First-principles data

Q: What does DFT (PBEsol) give for Cd2MnHgTe4 (Pmm2)?
A: The highest spin moment of any atom is 4.207 Bohr magnetons.

Task: estimate the HSEsol result for B_C in Ta2Mo2CN (P-3m1) (1-in-4 replacement).
Answer: N(E) within ~0.4 eV of E_F 0.411 states/eV per atom

Task: estimate the MACE-MPA-0 (machine-learned potential) result for Bi_Hg in Cd3HgS3Se (R3m) (1-in-4 replacement).
Answer: ΔE_sub 0.44 eV

Q: What does r2SCAN meta-GGA give for a neutral Nb vacancy (site 1 of 2) in TiNb2WAl12 (Cmm2) (48-atom cell)?
A: The N(E) within ~0.4 eV of E_F is 0.239 states/eV per atom.

Task: estimate the r²SCAN+D3(BJ)-ATM result for Au5Cu6Zn (Immm).
Answer: N(E) within ~0.4 eV of E_F 0.281 states/eV per atom

Q: What does DFT-LDA give for the (101) surface plane of ZrTa2Al4 (I4/mmm) (film thickness 8.4 Å)?
A: The N(E) within ~0.2 eV of E_F is 0.740 states/eV per atom.

Task: estimate the r2SCAN meta-GGA result for Ag_Pt (site 2 of 3) in Ca2Pt4ZnSi3 (P-4m2) (1-in-16 replacement).
Answer: N(E) within ~0.4 eV of E_F 0.460 states/eV per atom

Task: estimate the PET-OMAD-S+D3(BJ) (machine-learned potential) result for CsK3Au4 (Im-3m).
Answer: bulk modulus B_0 23 GPa

Q: What does HSE06 hybrid DFT give for V_Br^× in Cs2SnBr4I2 (I4/mmm) (simulation box of 36 atoms)?
A: The calculated max. energy gap near E_F is 1.612 eV and the calculated energy separation between the highest filled and lowest empty states is 0.000 eV.
In experiments on Cs2SnBr4I2 (alloy, Fm-3m), the optical gap is 1.63 eV (film, UV-vis-NIR absorption edge).

Task: estimate the rMS-RPBEl result for Hf6CN (P312).
Answer: mean atomic volume 17.7 Å^3/atom

Q: What does HSE06 hybrid DFT give for Mo_Ta in TaGe2 (P3212) (1-in-9 replacement)?
A: The N(E) within ~0.4 eV of E_F is 0.252 states/eV per atom.

Task: estimate the r2SCAN meta-GGA result for Rh substituting for Al in AlB2 (P6/mmm) (1 in 18).
Answer: N(E) within ~0.4 eV of E_F 0.133 states/eV per atom

Q: What does HSE12 give for Ta_Nb in a sheet of NbSn3S8 (1-in-4 replacement)?
A: The calculated max. energy gap near E_F is 0.691 eV.

Task: estimate the r2SCAN meta-GGA result for Ge_Si^× (site 3 of 7) in Si7C3Ge4 (Cm) (42 atoms per supercell, pure elements as reference).
Answer: formation energy E_f 0.36 eV

Task: estimate the optB86b-vdW+U+SOC result for the (110) surface plane of Mg3Gd (Fm-3m) (film thickness 5.1 Å) (remark: not the ground state).
Answer: calculated energy band gap 0.00 eV

Q: What does OFR2 give for PdSn6Bi2 (P31m)?
A: The N(E) within ~0.4 eV of E_F is 0.451 states/eV per atom.

Task: estimate the DFT (PBEsol) result for the (001) surface of PtSbAs (P21/c) (6.3 Å film).
Answer: surface energy γ 0.87 J/m2

Q: What does HSE06 hybrid DFT give for TiCoCu2 (Fmmm)?
A: The mean atomic volume is 12.0 Å^3/atom.

Q: What does MS0 give for a neutral Ag vacancy in FePd9Ag2 (P4/mmm) (24-atom cell)?
A: The N(E) within ~0.4 eV of E_F is 0.838 states/eV per atom, the spin polarisation in the vicinity of the Fermi level is -20.39 %, the total spin moment m_s of the cell is 12.17 Bohr magnetons and the highest spin moment of any atom is 3.544 Bohr magnetons.

Task: estimate the r²SCAN+rVV10 result for the (010) surface plane of Sc3RhGaAl2Sn2 (Amm2) (film thickness 12.0 Å).
Answer: N(E) within ~0.2 eV of E_F 0.447 states/eV per atom

Q: What does r2SCAN meta-GGA give for F_O in Y2Sc6O (Fm-3m) (1-in-4 replacement)?
A: The N(E) within ~0.4 eV of E_F is 1.425 states/eV per atom.

Q: What does WC give for Hf2FeIn (P4/mmm)?
A: The N(E) within ~0.4 eV of E_F is 0.896 states/eV per atom.

Task: estimate the r²SCAN+rVV10+SOC result for the (100) surface plane of Ca2Pd3 (P4/mbm) (film thickness 14.0 Å).
Answer: N(E) within ~0.2 eV of E_F 0.312 states/eV per atom

Q: What does HISS+SOC give for TiRhCuSn (F-43m) (remark: doubtful: the gap is so narrow that the bands may be inverted)?
A: The reciprocal of the direction-averaged inverse hole effective mass is 0.530 mₑ.